r2SCAN+rVV10 run on LiBeN (space group Pnma, no. 62) finished: average volume per atom = 7 Å3/atom; vs measured: LiBeN (P21/c): volume 8.58 Å³/atom (diffraction)
r²SCAN run on Ca2TiReO6 (space group P21/c) finished: E_f = -2.9 eV/atom